{"compound": "NaBiS2", "space_group": "I4_1/amd, #141", "system": "(001) in-plane biaxial strain of +1%", "method": "PBEsol", "cell parameter a [Å]": 5.677, "c [Å]": 11.57, "mass density [g cm⁻³]": 5.273, "average nearest-neighbor distance [Å]": 2.803, "minimum first-shell coordination distance d_min of Bi [Å]": 2.791, "longest center-to-vertex distance in the Bi coordination polyhedron [Å]": 2.841}
{"compound": "CaMg2Sb2", "space_group": "P-3m1, #164", "system": "biaxially strained by +1.5% in the (0001) plane, cell otherwise fixed", "method": "LDA", "elastic strain energy [meV per atom]": 4.561, "half-trace of the in-plane stress tensor (compression negative) [GPa]": 1.731}
{"compound": "costibite (CoSbS)", "system": "(100) in-plane biaxial strain of -1%", "method": "optB88-vdW", "remark": "doubtful", "D(E) averaged from about 0.2 eV below to about 0.2 eV above EF [states/eV per atom]": 0.151}
{"compound": "Mo2Co3Ni3", "space_group": "Pmmm, #47", "method": "RPBE", "N(EF) [states/eV per atom]": 1.217}
{"compound": "AuAlO2", "space_group": "R-3m, #166", "method": "MACE-MPA-0 (machine-learned potential)", "Voigt–Reuss–Hill shear modulus [GPa]": 72.19, "isotropic Young's modulus in the Voigt–Reuss–Hill (VRH) scheme [GPa]": 189.1, "second-order elastic constant C11 [GPa]": 270.8, "second-order elastic constant C12 [GPa]": 103.5, "second-order elastic constant C13 [GPa]": 85.46, "second-order elastic constant C33 [GPa]": 418.0}
{"compound": "Ge5S2Se3", "space_group": "Immm", "system": "at 2 GPa", "method": "PBEsol", "longest center-to-vertex distance in the S coordination polyhedron [Å]": 2.713, "dilatation ΔV/V [%]": -2.709}
{"compound": "ThFe2", "space_group": "Fd-3m, #227", "method": "PBEsol", "calculated bandgap [eV]": 0.00}
{"compound": "MnFeBr4", "system": "nanosheet", "method": "PBE", "vacuum work function [eV]": 5.26}
{"compound": "epsilon-FeSi", "expt.": "highest zone-centre phonon 454 cm⁻¹ (cubic B20, single crystal, 4 K, far-infrared reflectivity)", "method": "PET-OMat-S (machine-learned potential)", "remark": "without LO-TO splitting", "highest phonon wavenumber at q = 0 (without LO–TO splitting) [1/cm]": 467}
{"compound": "ordered WSe0.5Te1.5", "space_group": "P3m1, #156", "system": "(0001) in-plane biaxial strain of -1.6%", "method": "HSE06@PBE", "calculated bandgap [eV]": 1.14}
{"compound": "Ba2ScNbO6", "space_group": "P4/mmm", "method": "PBE", "V/N [Å³ per atom]": 14.3}
{"compound": "ordered GaP0.5As0.25Sb0.25", "space_group": "I-4, #82", "method": "PBEsol", "electron band mass [m₀]": 0.06}
{"compound": "InAlO3", "space_group": "Pm-3m", "method": "r2SCAN", "E_form [eV atom⁻¹]": -2.14}
{"compound": "cubic SrTiO3", "system": "biaxially strained by +3% in the (001) plane, cell otherwise fixed", "expt.": "unstrained SrTiO3 (cubic perovskite, Pm-3m): smallest direct gap 3.75 eV", "method": "GW (G₀W₀@LDA)", "calculated minimum direct band gap [eV]": 3.545}
{"compound": "ordered In0.5Ga0.5P0.25As0.5Sb0.25", "space_group": "Pmm2, #25", "system": "+0.8% strain applied along the [001] axis", "method": "PBEsol", "longest center-to-vertex distance in the As coordination polyhedron [Å]": 2.626, "mean transverse strain ε_trans [%]": -0.273}
{"compound": "Mg2ZrSiO6", "space_group": "R3, #146", "method": "rigid-ion Morse (force field)", "incompressibility [GPa]": 158}
{"compound": "ordered W0.5Mo0.5O3", "space_group": "Amm2, #38", "system": "biaxially strained by +2% in the (001) plane, cell otherwise fixed", "method": "PBEsol", "elastic strain energy [meV per atom]": 12.43, "half-trace of the in-plane stress tensor (compression negative) [GPa]": 6.840}
{"compound": "Nb5MoN6", "space_group": "P-6m2, #187", "system": "(0001) in-plane biaxial strain of -1.6%", "method": "MACE-MPA-0 (machine-learned potential)", "V/N [Å³ per atom]": 10.5}
{"compound": "CoRu3Si8", "space_group": "R-3m, #166", "method": "BLYP", "remark": "doubtful: it includes the strain energy of another functional's geometry", "E_form [eV atom⁻¹]": -0.11}
{"compound": "FeRhGe", "space_group": "P-62m, #189", "method": "SevenNet-l3i5 (machine-learned potential)", "E_form [eV atom⁻¹]": -0.30}
{"compound": "ordered Mg2Si0.5Ge0.5", "space_group": "P4/mmm, #123", "method": "PBEsol", "incompressibility [GPa]": 55}
{"compound": "body-centered cubic Ni", "expt.": "Ni (Fm-3m): ordered moment 0.6 μB (for Ni, reduced to saturation at 0 K)", "method": "LDA", "D(E) averaged from about 0.2 eV below to about 0.2 eV above EF [states/eV per atom]": 1.678, "average band velocity magnitude at EF [10⁵ m/s]": 2.635, "DOS spin polarization near EF [%]": -64.26, "maximum site-projected spin moment [μB]": 0.538}
{"compound": "ordered Zr0.5Hf0.25Ti0.25O2", "space_group": "P1, #1", "system": "(100) in-plane biaxial strain of +0.5%", "method": "LDA", "longest center-to-vertex distance in the Zr coordination polyhedron [Å]": 2.232, "out-of-plane strain normal to (100) [%]": -0.346}
{"compound": "ordered YRe2Si0.5Ge0.5C", "space_group": "Amm2, #38", "system": "(001) in-plane biaxial strain of -3.6%", "method": "PBEsol", "V/N [Å³ per atom]": 15.0}